Computed values

PBE+D3(BJ) run on ordered In₀.₇₅Ga₀.₂₅Se₀.₇₅S₀.₂₅ in P3m1, no. 156, (0001) biaxial strain, ε = -2.4% finished: theoretical lowest direct band-gap energy E_dir = 0.896 eV
GW (G0W0@LDA) run on RbCl in Pm3̄m, no. 221, uniaxial strain ε = +2.4% along [110] finished: theoretical band-gap energy = 7.71 eV; vs experiment: unstrained RbCl (NaCl type, Fm-3m): band gap 8.2 eV
PBEsol run on CsBMo₂O₈ in P3̄m1, no. 164 finished: density ρ = 3.906 g/cm^3, mean nearest-neighbour distance = 1.823 Å, lattice parameter a = 5.296 Å, c-axis lattice parameter = 8.115 Å, mean bond length between the B site and its 6 nearest neighbours = 1.682 Å
MACE-MPA-0 (machine-learned potential) run on TiSiO₄ in P321, no. 150 (remark: without LO-TO splitting) finished: highest phonon wavenumber at q = 0 (without LO–TO splitting) = 1126 cm-1
Vashishta (force field) run on 4H-SiC in P6₃mc, no. 186, uniaxial strain ε = +1.6% along [11̄00] finished: lowest zone-center optical phonon frequency (negative if imaginary) = 181.3 cm-1
revPBE+D3(BJ) run on ZnTe in F-43m finished: V/N = 27.5 Å^3/atom; vs experiment: volume 28.22 Å³/atom (diffraction)
Stillinger-Weber (force field) run on ordered Hg₀.₅Zn₀.₅Te in P6₃mc, no. 186 finished: V/N = 30.9 Å^3/atom
PET-MAD-S 1.6 (machine-learned potential) run on beta-Ge3N4 in P63/m, +1% uniaxial strain along [0001] finished: V/N = 12.4 Å^3/atom
PBE+D3(BJ) run on ordered W₀.₂₅Mo₀.₇₅S₂ in Pmm2, no. 25, (001) biaxial strain, ε = +1.6% finished: lattice parameter a = 3.200 Å, lattice parameter b = 12.28 Å, c-axis lattice parameter = 5.433 Å, density ρ = 5.665 g/cm^3, mean nearest-neighbour distance = 2.397 Å, shortest Mo nearest-neighbour distance = 2.396 Å
r2SCAN run on ZnCd₄MgS₆ in P3m1, no. 156, (101̄0) biaxial strain, ε = -1.2% finished: c-axis lattice parameter = 19.80 Å, density ρ = 4.269 g/cm^3, mean nearest-neighbour distance = 2.457 Å, shortest Cd nearest-neighbour distance = 2.515 Å, longest Cd bond length in the first coordination shell = 2.538 Å, ε⊥ (normal to the (101̄0) plane) = 1.353 %
PBEsol run on Ni₂LaSi₃ in P6/mmm, no. 191, ε_biax = +2.4% in the (0001) plane, all other strains zero finished: N(E) within ~0.2 eV of EF = 0.479 states/eV per atom, strain energy = 15.28 meV/atom, average of the two in-plane principal stresses (tension taken as positive) = 6.649 GPa
PBE run on wurtzite ZnS in P63mc finished: bulk modulus K = 63 GPa; vs experiment: bulk modulus 76 GPa (single crystal)
rev-vdW-DF2 run on Hf2Si3C4Ge in R3m, +3% biaxial strain in the (0001) plane, other dimensions held finished: mean nearest-neighbour distance = 2.035 Å, shortest Hf nearest-neighbour distance = 2.085 Å, longest Hf bond length in the first coordination shell = 2.269 Å
PBE+D3(BJ) run on ScAuCl₄ in C2/m, no. 12 finished: lattice parameter a = 11.71 Å, lattice parameter b = 3.726 Å, c-axis lattice parameter = 7.186 Å, density ρ = 4.077 g/cm^3, mean nearest-neighbour distance = 2.524 Å, lattice angle β of the conventional cell = 94.31 degrees
PBE run on Sc₃BSn in Pm3̄m, no. 221 finished: GH = 69.05 GPa, VRH-averaged elastic modulus E = 162.4 GPa, C11 = 194.8 GPa, C12 = 27.78 GPa, C44 = 60.80 GPa, ν_VRH = 0.176
B3LYP run on Ti₂ZrPb₃O₉ in P4/mmm, no. 123 finished: theoretical band-gap energy = 3.24 eV